Calculated properties

LiCrGe2O6 (P2_1/c, #14) | HSE06+D3 | a-axis lattice constant 9.466 Å | b 8.659 Å | c 5.296 Å | β angle 102.98 °; vs experimental value: a = 9.792, b = 8.715, c = 5.335 Å (monoclinic pyroxene, low-temperature, 2 K, neutron powder diffraction, on the paper's own axes)
spessartine garnet Mn3Al2Si3O12 | GGA-PBE | G (polycrystalline average) 79.8 GPa | effective isotropic Young modulus Y 205 GPa | orientation-averaged Poisson's ratio 0.283 | elastic stiffness constant C11 268 GPa | elastic stiffness constant C12 102 GPa | elastic stiffness constant C13 102 GPa; vs experimental value: shear modulus 96.3 GPa (Brillouin scattering), Poisson's ratio 0.274 (garnet, 298 K, Hill average from single-crystal constants, resonance), C11 309.5 GPa (spessartite, garnet, single crystal, 298 K, 95 mol% spessartite), C12 113.5 GPa (spessartite, garnet, single crystal, 298 K, 95 mol% spessartite)
copper metaborate CuB2O4 | BLYP | a-axis lattice constant 11.679 Å | c 5.745 Å; vs experimental value: a = 11.497, c = 5.629 Å (single crystal, 298 K, single-crystal X-ray diffraction)
Ti2InC MAX phase | vdW-DF-cx | elastic stiffness constant C33 263 GPa | elastic stiffness constant C44 93.4 GPa | elastic stiffness constant C66 114 GPa
8H hexagonal perovskite LiBa4Ta3O12 | DFT-LDA | ε∞ 4.81
Hg3AsS4Cl (P6_3mc, #186), on the r2SCAN structure | QSGW | calculated direct band gap 3.49 eV
gold iodide AuI (P4_2/ncm, #138) | RPBE (remark: it relaxed far from the starting structure) | calculated direct band gap 2.71 eV
cubic perovskite TlMnCl3 | optB88-vdW | G (polycrystalline average) 18.6 GPa | effective isotropic Young modulus Y 48.2 GPa | orientation-averaged Poisson's ratio 0.294 | elastic stiffness constant C11 65.7 GPa | elastic stiffness constant C12 25.7 GPa | elastic stiffness constant C13 25.7 GPa
terbium iron garnet (Tb3Fe5O12) | B3LYP (remark: 4f levels left out) | calculated direct band gap 3.46 eV
A15 V3Ga (Pm-3n) | optB88-vdW | net spin moment 0.00 μ_B/atom
T′-phase Nd2CuO4 | r2SCAN+U (remark: the highest of several in any direction; with HSE06's ε∞) | LO(Γ) frequency 620 cm⁻¹
clausthalite (PbSe) | PBE0 | G (polycrystalline average) 30.3 GPa | effective isotropic Young modulus Y 76.2 GPa | orientation-averaged Poisson's ratio 0.257 | elastic stiffness constant C11 129 GPa | elastic stiffness constant C12 13.7 GPa | elastic stiffness constant C13 13.7 GPa; vs experimental value: shear modulus 26.2 GPa (isotropic average of measured elastic constants), Young's modulus 65.2 GPa (300 K, ultrasonic pulse-echo), Poisson's ratio 0.27 (polycrystal, PECS sintered), C11 123.7 GPa (rock salt, 298 K), C12 19 GPa (300 K)
Ni2Si (Pnma) | BLYP (remark: it relaxed far from the starting structure) | elastic stiffness constant C33 265 GPa | elastic stiffness constant C44 53.6 GPa | elastic stiffness constant C66 79.9 GPa
perovskite KCuF3 (I4/mcm) | PBE0 | formation energy per atom -2.33 eV per atom
La3Ni (Pnma) | r²SCAN | formation energy per atom -0.17 eV per atom; vs experimental value: formation enthalpy -52.1 kJ/mol, or -0.135 eV/atom
rock-salt NaF | vdW-DF3-opt2 | long-wavelength transverse optical (TO) phonon frequency 252 cm⁻¹; vs experimental value: zone-centre TO phonon 239 cm⁻¹ (table mostly at 300 K)
α-Co (P6_3/mmc, #194) | BEEF-vdW | average volume per atom 11.1 A^3/atom; vs experimental value: volume 11.08 Å³/atom (diffraction)
Magnéli phase V5O9 (P-1) | r2SCANh | a-axis lattice constant 5.486 Å | b 6.923 Å | c 8.390 Å | α 70.79 ° | β angle 74.80 ° | interaxial angle gamma 72.00 °; vs experimental value: a = 5.47 Å (four-circle X-ray diffraction, on the paper's own axes)
Ti2Ag (I4/mmm) | RPBE | formation energy per atom -0.06 eV per atom; vs experimental value: formation enthalpy -6.901 kJ/mol (powder, direct synthesis calorimetry)
rock-salt AgF | HSE | a-axis lattice constant 5.000 Å; vs experimental value: a = 4.92 Å (rocksalt, 298 K)
B2 ScRh | vdW-DF3-opt2 | a-axis lattice constant 3.200 Å; vs experimental value: a = 3.206 Å (experimental lattice constant quoted from earlier work)
NbCo3 (P63mc) | PET-OMat (a learned potential that was trained on PBE), at its own relaxed structure and not DFT's | average volume per atom 12.4 A^3/atom
CuSCN (Pbca, #61) | revPBE+D3 | formation energy per atom 0.27 eV per atom
Sm2Mn3Sb4S12 (C2/m, #12) | vdW-DF-cx | formation energy per atom -0.85 eV per atom